Calculated properties

Within PBEsol, chalcopyrite AgGaS2 (I-42d, No. 122) is found to have a mass density of 4.774 g/cm3, a mean NN distance of 2.344 angstrom, a lattice parameter a of 5.657 angstrom, a unit-cell parameter c of 10.51 angstrom and a mean distance between the sulfur site and the 4 closest atoms of 2.397 angstrom. Measurements on it find a density of 4.72 g/cm³ (chalcopyrite, X-ray) and a = 5.755, c = 10.28 Å (chalcopyrite, 298 K).
Within PBEsol, Li2RhAl (F-43m, No. 216) is found to have a mass density of 4.568 g/cm3, a mean NN distance of 2.570 angstrom, a lattice parameter a of 5.935 angstrom and a mean distance between the rhodium site and the 8 closest atoms of 2.570 angstrom. Experimentally, Li2RhAl (F-43m) has a = 6.011 Å (diffraction).
Within PBEsol, ZnWO4 (F-43m, No. 216) is found to have a mass density of 3.348 g/cm3, a mean NN distance of 1.803 angstrom, a lattice parameter a of 8.534 angstrom and a mean distance between the tungsten site and the 4 closest atoms of 1.781 angstrom. Measurements on ZnWO4 (P2/c) find a density of 7.87 g/cm³.
Ge2ZrSnO6 (P4/mmm) was studied in LDA, where its mass density equals 5.761 g/cm3, its mean NN distance equals 2.167 angstrom, its lattice parameter a equals 5.670 angstrom, its unit-cell parameter c equals 4.045 angstrom and its mean distance between the germanium site and the 12 closest atoms equals 2.844 angstrom.
Zn2TiSnO6 (R3, No. 146) was studied in PBEsol, where its mass density equals 6.002 g/cm3, its mean NN distance equals 1.961 angstrom, its lattice parameter a equals 5.199 angstrom, its unit-cell parameter c equals 13.95 angstrom and its mean distance between the zinc site and the 6 closest atoms equals 2.141 angstrom.
Within LDA, GaIn2As2Sb (P3m1, No. 156) is found to have a mass density of 5.712 g/cm3, a mean NN distance of 2.561 angstrom, a lattice parameter a of 4.269 angstrom, a unit-cell parameter c of 10.52 angstrom and a mean distance between the indium site and the 4 closest atoms of 2.673 angstrom.
Within PBE, PtAg3 (P2/m, No. 10) is found to have a mass density of 12.51 g/cm3, a mean NN distance of 2.810 angstrom, a lattice parameter a of 2.816 angstrom, a b of 4.789 angstrom, a unit-cell parameter c of 5.121 angstrom and a β (conventional cell) of 94.21 deg.
Within PBE, IrCo2Ni (Pmm2, No. 25) is found to have a mass density of 12.76 g/cm3, a mean NN distance of 2.535 angstrom, a lattice parameter a of 2.609 angstrom, a b of 4.157 angstrom, a unit-cell parameter c of 4.427 angstrom and a mean distance between the iridium site and the 12 closest atoms of 2.576 angstrom.
LiTi2Se4 (Fd-3m, No. 227) was studied in PBEsol, where its mass density equals 4.766 g/cm3, its mean NN distance equals 2.448 angstrom, its lattice parameter a equals 10.53 angstrom and its mean distance between the selenium site and the 4 closest atoms equals 2.523 angstrom.
Ba3P (P6_3/mcm, No. 193) was studied in PBEsol, where its mass density equals 3.413 g/cm3, its mean NN distance equals 3.086 angstrom, its lattice parameter a equals 7.925 angstrom, its unit-cell parameter c equals 7.924 angstrom and its mean distance between the phosphorus site and the 6 closest atoms equals 3.086 angstrom.
WS3 (P4/ncc, No. 130) was studied in PBE, where its mass density equals 4.184 g/cm3, its mean NN distance equals 2.225 angstrom, its lattice parameter a equals 5.848 angstrom, its unit-cell parameter c equals 13.00 angstrom and its average first-shell bond length around the S site equals 2.294 angstrom.
NaSbF4 (R-3m, No. 166) was studied in PBE, where its mass density equals 4.110 g/cm3, its mean NN distance equals 2.305 angstrom, its lattice parameter a equals 4.056 angstrom, its unit-cell parameter c equals 18.78 angstrom and its mean distance between the antimony site and the 8 closest atoms equals 2.344 angstrom. Measurements on NaSbF4 (P21/c) find a density of 3.85 g/cm³ (calculated from measured unit cell, X-ray cell).
SrInAlO4 (R3m, No. 160) was studied in PBEsol, where its mass density equals 5.220 g/cm3, its mean NN distance equals 2.024 angstrom, its lattice parameter a equals 3.424 angstrom, its unit-cell parameter c equals 27.57 angstrom and its mean distance between the strontium site and the 4 closest atoms equals 2.284 angstrom.
Within PBE, CsNbO3 (Amm2, No. 38) is found to have a mass density of 4.702 g/cm3, a mean NN distance of 2.092 angstrom, a lattice parameter a of 3.654 angstrom, a b of 7.216 angstrom, a unit-cell parameter c of 7.336 angstrom and a mean distance between the cesium site and the 12 closest atoms of 3.319 angstrom.
Within PBE, CdZn5Te6 (P3m1, No. 156) is found to have a mass density of 5.450 g/cm3, a mean NN distance of 2.692 angstrom, a lattice parameter a of 4.406 angstrom, a unit-cell parameter c of 21.84 angstrom and a mean distance between the tellurium site and the 4 closest atoms of 2.710 angstrom.
Within PBE, BaSnZr2O6 (P4/mmm) is found to have a mass density of 5.966 g/cm3, a mean NN distance of 2.269 angstrom, a lattice parameter a of 4.207 angstrom, a unit-cell parameter c of 8.406 angstrom and a mean distance between the tin site and the 12 closest atoms of 2.964 angstrom.
Within LDA, wurtzite AlN is found to have a mass density of 3.313 g/cm3, a mean NN distance of 1.880 angstrom, a lattice parameter a of 3.095 angstrom, a unit-cell parameter c of 4.953 angstrom and a mean distance between the aluminum site and the 4 closest atoms of 1.883 angstrom. As measured, it has a density of 3.26 g/cm³ (hexagonal, theoretical) and a = 3.111 Å (wurtzite).
CdMgSSe (P3m1, No. 156) was studied in PBEsol, where its mass density equals 4.045 g/cm3, its mean NN distance equals 2.498 angstrom, its lattice parameter a equals 4.174 angstrom, its unit-cell parameter c equals 6.740 angstrom and its mean distance between the magnesium site and the 4 closest atoms equals 2.528 angstrom.
AlGa3N4 (Pm) was studied in PBE, where its mass density equals 5.285 g/cm3, its mean NN distance equals 1.934 angstrom, its lattice parameter a equals 5.194 angstrom, its b equals 3.195 angstrom, its unit-cell parameter c equals 5.532 angstrom and its β (conventional cell) equals 90.04 deg.
ZrTaSi2 (Pmc2_1, No. 26) was studied in PBE, where its mass density equals 8.278 g/cm3, its mean NN distance equals 2.552 angstrom, its lattice parameter a equals 3.788 angstrom, its b equals 5.157 angstrom, its unit-cell parameter c equals 6.744 angstrom and its mean distance between the tantalum site and the 7 closest atoms equals 2.716 angstrom.
Within PBEsol, InScAl2O6 (I-42m, No. 121) is found to have a mass density of 5.353 g/cm3, a mean NN distance of 1.924 angstrom, a lattice parameter a of 5.169 angstrom, a unit-cell parameter c of 7.193 angstrom and a mean distance between the indium site and the 8 closest atoms of 2.397 angstrom.
ordered Nb0.5Ta0.5N (P-6m2, No. 187) was studied in LDA, where its mass density equals 12.17 g/cm3, its mean NN distance equals 2.183 angstrom, its lattice parameter a equals 2.939 angstrom, its unit-cell parameter c equals 5.506 angstrom and its mean distance between the niobium site and the 6 closest atoms equals 2.189 angstrom.
Os4CdB4Pb (Cmmm) was studied in PBE, where its mass density equals 14.39 g/cm3, its mean NN distance equals 2.220 angstrom, its lattice parameter a equals 2.991 angstrom, its b equals 14.87 angstrom, its unit-cell parameter c equals 5.830 angstrom and its mean distance between the osmium site and the 6 closest atoms equals 2.281 angstrom.
AgSb (Cmcm) was studied in LDA, where its mass density equals 8.947 g/cm3, its mean NN distance equals 2.803 angstrom, its lattice parameter a equals 3.992 angstrom, its b equals 10.44 angstrom, its unit-cell parameter c equals 4.093 angstrom and its mean distance between the silver site and the 5 closest atoms equals 2.841 angstrom.
YSn2 (Cmce, No. 64) was studied in PBEsol, where its mass density equals 6.986 g/cm3, its mean NN distance equals 3.071 angstrom, its lattice parameter a equals 6.150 angstrom, its b equals 6.205 angstrom, its unit-cell parameter c equals 16.26 angstrom and its average first-shell bond length around the Sn site equals 3.305 angstrom.
Within r²SCAN, HfPb4Ge5 (I-4) is found to have a mass density of 7.298 g/cm3, a mean NN distance of 2.694 angstrom, a lattice parameter a of 9.955 angstrom, a unit-cell parameter c of 6.293 angstrom and a mean distance between the hafnium site and the 4 closest atoms of 2.642 angstrom.
AlIn5NAs5 (Pm, No. 6) was studied in r²SCAN, where its mass density equals 5.528 g/cm3, its mean NN distance equals 2.458 angstrom, its lattice parameter a equals 7.167 angstrom, its b equals 4.087 angstrom, its unit-cell parameter c equals 10.15 angstrom and its β (conventional cell) equals 90.85 deg.
Within PBE, KBiTe2 (R-3m, No. 166) is found to have a mass density of 5.490 g/cm3, a mean NN distance of 3.283 angstrom, a lattice parameter a of 4.597 angstrom, a unit-cell parameter c of 24.95 angstrom and a mean distance between the tellurium site and the 6 closest atoms of 3.381 angstrom.
PtFe (R-3m, No. 166) was studied in PBEsol (remark: not the ground state), where its mass density equals 15.59 g/cm3, its mean NN distance equals 2.564 angstrom, its lattice parameter a equals 2.662 angstrom, its unit-cell parameter c equals 26.13 angstrom and its mean distance between the platinum site and the 12 closest atoms equals 2.716 angstrom. In experiments on PtFe (tetraferroplatinum, P4/mmm), the density is 15.07 g/cm³.
Within r²SCAN, HfGe3O8 (I4/mmm, No. 139) is found to have a mass density of 7.653 g/cm3, a mean NN distance of 2.086 angstrom, a lattice parameter a of 4.848 angstrom, a unit-cell parameter c of 9.683 angstrom and a mean distance between the germanium site and the 8 closest atoms of 2.081 angstrom.
ZrSi5C6 (P3m1, No. 156) was studied in LDA, where its mass density equals 3.788 g/cm3, its mean NN distance equals 1.902 angstrom, its lattice parameter a equals 3.135 angstrom, its unit-cell parameter c equals 15.64 angstrom and its mean distance between the zirconium site and the 4 closest atoms equals 2.106 angstrom.
Cu2In2SnSb (P-4m2, No. 115) was studied in PBEsol, where its mass density equals 7.715 g/cm3, its mean NN distance equals 2.751 angstrom, its lattice parameter a equals 4.508 angstrom, its unit-cell parameter c equals 6.325 angstrom and its mean distance between the copper site and the 8 closest atoms equals 2.753 angstrom.